Calculated properties

When LiVTe2 (space group P63/mmc) is calculated with DFT (r2SCAN), the formation energy is -0.6 eV/atom.
We ran CHGNet 0.3.0 (machine-learned potential) on AuCu (space group Pm-3m) (+1.2% biaxial strain in the (001) plane) and found that its volume is 15 Å³/atom. When unstrained AuCu (P4/mmm) is measured, the volume is 14.39 Å³/atom (diffraction).